DFT results

ThWB4 (Cmmm), (010) surface, 14.4 Å film by PET-OMat-S (machine-learned potential) -> surface energy 2.0 J/m2
HfZrBr$_2$Cl$_6$ (P1) by MACE-MPA-0+D3(BJ) (machine-learned potential) -> volume 29 Å³/atom
ScSb$_3$Se$_2$Te$_4$ (Pm), two-dimensional (2D) nanosheet, 2-layer-thick film by r²SCAN+rVV10 (remark: doubtful) -> ionization energy 5.4 eV
Cd$_3$SSe$_2$ (P$\bar{3}$m1), neutral vacancy on the S sublattice, calculated in a cell of 24 atoms by PBEsol -> density of states within about 0.4 eV of the Fermi level 0.144 states/eV per atom
paraguanajuatite (bismuth selenide), Se-site Cl (6-fold site), doped with 16.7% chlorine by r²SCAN+D4 -> calculated gap between filled and empty levels 0.000 eV
TaNbC2 (P4/mmm), neutral Nb vacancy, 32-atom cell by r2SCAN -> density of states within about 0.4 eV of the Fermi level 0.312 states/eV per atom
anti-rutile dititanium nitride, (001) facet, 4.5 Å thin film by r2SCAN -> work function 3.4 eV
lanthanum dititanate (Cmc2$_1$), neutral vacancy on the O sublattice (site 3 of 7), 44-site supercell, all Δμ = 0 relative to the elemental phases by PBEsol -> formation energy 5.5 eV
zinc-blende AlAs (F-43m), (110) surface, 8.0 Å film by vdW-DF -> surface energy 0.8 J/m2
cubic cesium cadmium chloride (Pm$\bar{3}$m) by PBE -> calculated band gap 1.8 eV; vs experiment: CsCdCl3 (P63/mmc): optical gap 4.75 eV (optical absorption)
3R-MoS2 (R3m), sheet, 2 layers by PBEsol (remark: doubtful) -> ionization energy 5.5 eV; vs experiment: MoS2 (2H monolayer, P63/mmc): ionisation energy 6.02 eV (monolayer, UPS)
GaAl2PAs2 (Imm2) by HSE06@PBE -> calculated smallest direct gap 2.310 eV
Cd3InGaGeO8 (Cm) by r2SCAN (remark: doubtful: it includes the strain energy of another functional's geometry) -> energy of mixing from Cd3In2GeO8 and Cd3Ga2GeO8 in the Cm structure 24.17 meV/atom
Heusler Ni2MnSn (Fm-3m), (110) surface, 8.6 Å film by PBE -> surface energy 1.2 J/m2
TiNbCN (P$\bar{6}$m2), neutral vacancy on the Nb sublattice (next to 5 C), calculated in a cell of 36 atoms by r²SCAN+rVV10 -> density of states within about 0.4 eV of the Fermi level 0.383 states/eV per atom
In$_3$Sb$_3$Se$_2$STe$_6$, two-dimensional (2D) nanosheet by BLYP (remark: doubtful: the cell and its end members may not have kept one structure) -> energy of mixing from InSbSeTe2 and InSbSTe2 as such sheets -0.685 meV/atom
TiSiC2 (P63mc) by HSE03 -> calculated widest gap near the Fermi level 1.458 eV, calculated gap between filled and empty levels 1.458 eV
ScGaMgO4 (R3m), (11-20) surface, 8.3 Å film by PBE -> electron affinity 2.7 eV
W2Mo2SSe7 (P3m1), neutral Se vacancy (site 4 of 7), 36-atom cell, from the pure elements by PBE+D3(BJ) -> formation energy 3.1 eV
tin carbide (P6$_3$mc), (10$\bar{1}$0) facet, 9.2 Å film with H-terminated surfaces by PBEsol -> surface energy relative to the bulk and H2 molecules -0.169 J/m²
LuScSi2O7 (C2), Cd substituting for Sc, 1 in 4 by PBE -> calculated widest gap near the Fermi level 4.418 eV, calculated gap between filled and empty levels 0.000 eV
Cd2Zn3Se3Te2 (Cm), Bi substituting for Se (next to 4 Zn), 1 in 9 by PBE (remark: doubtful) -> net spin moment of the cell 0.471 μB, largest spin moment on one atom 0.232 μB
FeSi-type RuSi (P213), (001) surface, 7.0 Å film by SCAN (remark: doubtful: it includes the strain energy of another functional's geometry) -> surface energy 2.4 J/m2
boron thiophosphate (I$\bar{4}$) by r2SCAN -> volume 19 Å³/atom; vs experiment: BPS4 (I222): volume 22.15 Å³/atom (diffraction)
ordered Hf$_{0.625}$Zr$_{0.375}$Si (C2) by PET-OMat-S (machine-learned potential) -> shear modulus (Hill average) 88.20 GPa, Young's modulus (Hill average) 220.1 GPa, highest zone-centre vibration of the computed cell 402.6 cm⁻¹, energy of mixing from ZrSi and HfSi in the Cmcm structure -2.037 meV/atom
WSTe (R3m), two-dimensional (2D) nanosheet, 4-layer-thick film by MACE-MPA-0+D3(BJ) (machine-learned potential) -> cleavage energy 0.7 J/m2
Cu$_2$PdSn (P2$_1$/m), (010) facet, 4.4 Å thin film by r2SCAN -> calculated band gap 0.0 eV
ordered Mg$_{0.8}$Cd$_{0.2}$S (I$\bar{4}$m2), (100) facet, 6.0 Å thin film by HSE03 -> calculated smallest direct gap 3.425 eV
NbW2MoS8 (P3m1) by r²SCAN+D3(BJ) -> lattice constant a 3.208 Å, lattice constant c 24.57 Å
WMoS$_2$Se$_2$ (P3m1), S-site P (site 1 of 4), substituted fraction x = 1/12 by r²SCAN+D3(BJ) -> lattice constant a 3.240 Å, lattice constant c 25.23 Å, mean distance from the doped site to its 3 nearest neighbours 2.395 Å, change in volume per atom -0.376 %
AlB2-type HfB2 (P6/mmm), (11-20) surface, 6.3 Å film by LDA -> work function 4.5 eV; vs experiment: HfB2 (P6/mmm): work function 3.83 eV
Pb2MgSeTe2 (I4mm) by PET-OMat-S (machine-learned potential) -> volume 31 Å³/atom